Compound	Symmetry	System	Method	Remark	Result	measured
ordered MgTe0.2Se0.8	Immm, no. 71	-	PBEsol	doubtful	mean high-frequency relative permittivity 7.178; long-wavelength refractive index n∞ averaged over polarisation directions 2.679	-
1T-platinum(IV) sulfide	-	-	HSE06+D3	-	calculated lowest direct band-gap energy E_dir 1.716 eV	-
CuAuF6	R-3, no. 148	-	PET-MAD-S 1.6 (machine-learned potential)	-	volume 13.5 Å³ per atom	-
Ba3PtO4	I4/mmm	-	LDA	doubtful	CBM effective mass 0.48 m₀	-
Ti2Ge	I4/mmm, no. 139	-	PBEsol	-	room-temperature resistivity 36.4 uOhm cm	-
ordered Cs0.5K0.5AgO2	C2, no. 5	-	HSE06	doubtful: the result may have an error that comes from the set-up or the analysis	mean bond length at the K site for 6-fold coordination 3.007 Å	-
Si3CGe2	I-4m2, no. 119	-2.4% uniaxial strain along [110]	GFN1-xTB (tight binding)	without LO-TO splitting	maximum zone-center phonon frequency (no LO-TO splitting) 465 1/cm	-
Cu2Sc2Ba3O5Se2	I4/mmm, no. 139	-	PBEsol	-	volume 16.8 Å³ per atom	-
La2ScZrP4	P2/m	-	r2SCAN	-	room-temperature resistivity 20.2 uOhm cm	-
CsRbH2Se2	Pm	-	r2SCAN	without LO-TO splitting	maximum zone-center phonon frequency (no LO-TO splitting) 2369 1/cm	-
ordered In0.25Ga0.25Al0.5Sb0.5As0.5	Cm, no. 8	-	MACE-MPA-0 (machine-learned potential)	-	E_f -0.04 eV/atom	-
Rb2SeCl4IBr	I4mm, no. 107	-	PBEsol	-	mean high-frequency relative permittivity 4.313; long-wavelength refractive index n∞ averaged over polarisation directions 2.077	-
ordered Sr0.2Ca0.8O	C2/m, no. 12	+1.6% biaxial strain in the (001) plane	HSE06	-	calculated band gap 5.08 eV	-
Zr2Hf2CN3	Pmmm, no. 47	-	LAK	-	density of states N(E) averaged over approximately EF ± 0.2 eV 0.290 states/eV per atom	-
B5Al3P5As3	P3m1, no. 156	-	PBEsol	-	volume 15.3 Å³ per atom	-
ZrRhPdAu	Pmmm	+1.6% uniaxial strain along [010], other dimensions held	HSE06	-	density of states N(E) averaged over approximately EF ± 0.2 eV 0.143 states/eV per atom; E(ε) − E(0) 3.827 meV per atom; σ (uniaxial, tension positive) 4.581 GPa	-
orthorhombic potassium niobium oxide	-	-1.2% biaxial strain in the (001) plane	revTPSS	-	E(ε) − E(0) 4.343 meV per atom; mean in-plane stress σ∥ (positive = tensile) -4.014 GPa	-
Eu2BiSb2	Immm	-	HSE06	-	total magnetic moment per atom 2.80 μ_B/atom	-
RhFeBaP2	I-4m2, no. 119	-	r2SCAN+rVV10	-	E_f -0.93 eV/atom	-
BaCa	Pmmn	-	rev-vdW-DF2	-	calculated band gap 0.00 eV	-
SnRbH	P2_1/m, no. 11	-	PET-MAD-S 1.6 (machine-learned potential)	-	B0 14 GPa	-
Ta2W	P-1, no. 2	-	PBEsol	-	calculated band gap 0.00 eV	-
rock-salt lead(II) selenide	-	-3.6% uniaxial strain along [111]	HSE06	-	a-axis length 6.150 Å; density ρ 8.183 g/cm³; average nearest-neighbor distance 3.075 Å; minimum first-shell distance around Pb 3.075 Å; maximum first-shell Pb–neighbour separation r_max 3.075 Å; avg. transverse strain εT 1.248 %	unstrained PbSe (Fm-3m): a = 6.147 Å (300 K); unstrained PbSe (clausthalite, cubic, Fm-3m): density = 8.1 g/cm³ (single crystal)
titania (TiO2)	C2/m, no. 12	-	LDA	-	volume 11.3 Å³ per atom	TiO2 (P42/mnm): volume = 10.39 Å³/atom (diffraction)